monoclinic ordered WS$_{0.25}$Se$_{1.75}$ (Cm, #8), free-standing 2D crystal, layer count 1; r2SCAN+D3(BJ); mean nearest-neighbor separation: 2.488 Å; vertical distance between the top and bottom atoms: 3.377 Å; a: 6.570 Å
Cr (Im-3m), (001) surface, 7.0 Å film; r2SCAN (remark: doubtful); work function Φ: 4.07 eV; vs lab value: Cr (Im-3m): work function = 4.5 eV
Ag$_2$O, (111)-oriented film, approximately 8 Å thick, with S on the outermost O sites; LDA; ionization energy: 5.61 eV
Pb2TeS (P4/mmm), I substituting for Te, 1 in 8; PBEsol; a: 4.396 Å; c lattice constant: 6.223 Å; average distance from the dopant site to its 6 nearest neighbors: 3.192 Å; relative change in volume per atom: 0.529 %
tetragonal CdBe$_4$Se$_5$ (I$\bar{4}$m2, #119), (100) facet, t$_{film}$ = 5.6 Å; PBEsol; electron affinity: 4.35 eV
CoNi3Si8 (Cmmm), neutral Si vacancy (next to 4 Ni), 24-atom cell, from the pure elements; PET-OMat-S (machine-learned potential); energy of formation: 1.35 eV
trigonal Si$_3$GeSn$_2$ (P3m1, #156), (11$\bar{2}$0) facet, 6.3 Å thick hydrogen-passivated film; MACE-MPA-0 (machine-learned potential); surface formation energy with respect to the bulk and H$_2$ molecules: 0.155 J m⁻²
PtTe2 (P-3m1), neutral Te-on-Pt antisite, 27-atom cell; PBE; D(E) averaged from about 0.4 eV below to about 0.4 eV above E$_F$: 0.405 states/eV per atom
orthorhombic PtSi (Pnma, #62), Si-site Al (Al$_{Si}$), Al doping level: 12.5%; r2SCAN; D(E) averaged from about 0.4 eV below to about 0.4 eV above E$_F$: 0.208 states/eV per atom
W2MoSi6 (Fmmm), (001) surface, 13.6 Å film; LDA; work function Φ: 4.76 eV
rhombohedral In$_2$Ga$_2$AlAs$_5$ (R3m, #160), (11$\bar{2}$0) facet, t$_{film}$ = 4.1 Å; PBEsol; mean nearest-neighbor separation: 2.443 Å; extent of the slab's atomic coordinates along the surface normal: 2.824 Å; minimum interatomic distance: 2.396 Å
rhombohedral La$_2$GeBr$_2$ (R$\bar{3}$m, #166), free-standing 2D crystal, 2-layer slab; r2SCAN+rVV10; ionization energy: 4.89 eV